First-principles data

When unstrained Si3N4 (P63/m) is measured, the volume is 10.39 Å³/atom (150 K, diffraction).
Q: What does GFN1-xTB (tight binding) give for beta-Si3N4 (-2.25% biaxial strain in the (10-10) plane)?
A: The V/N is 11 Å^3/atom.

Q: What does PET-OMAD-S (machine-learned potential) give for Ca3P2As4I4 (space group No. 156) (remark: doubtful: it relaxed to a cell whose proportions differ from the given one's by over 8%)?
A: The V/N is 30 Å^3/atom.

Task: estimate the PBEsol result for SnGe3O8 (space group No. 3) (+1% uniaxial strain along [001]).
Answer: V/N 10 Å^3/atom

Q: What does r2SCAN give for TaNb3N4 (space group No. 221)?
A: The V/N is 11 Å^3/atom.

Task: estimate the PET-MAD-S 1.6 (machine-learned potential) result for TiZrO4 (space group No. 65) (+2% biaxial strain in the (001) plane).
Answer: V/N 12 Å^3/atom

Q: What does PBE give for Sr2HfRuO6 (space group P4/mmm)?
A: The V/N is 13 Å^3/atom.

Q: What does EAM (force field) give for Cu2Co3Ni3 (space group R-3m) (at 5 GPa)?
A: The V/N is 11 Å^3/atom.

Measurements on SnO (P4/nmm) find a volume of 17.48 Å³/atom (diffraction).
Task: estimate the LDA result for SnO (space group No. 225).
Answer: V/N 16 Å^3/atom

Experimentally, unstrained SnO2 (P42/mnm) has a volume of 11.91 Å³/atom (diffraction).
Q: What does MACE-MPA-0+D3(BJ) (machine-learned potential) give for tetragonal rutile SnO2 (+1% biaxial strain in the (001) plane)?
A: The V/N is 12 Å^3/atom.

Q: What does PET-OMat-S (machine-learned potential) give for AlI3O9 (space group No. 173)?
A: The V/N is 15 Å^3/atom.

Q: What does r2SCAN give for Mg2Zn3O5 (space group Imm2) (+3% biaxial strain in the (010) plane)?
A: The V/N is 12 Å^3/atom.

Task: estimate the SevenNet-0 (machine-learned potential) result for AlGa3O6 (space group No. 8) (+1.5% uniaxial strain along [001]).
Answer: V/N 11 Å^3/atom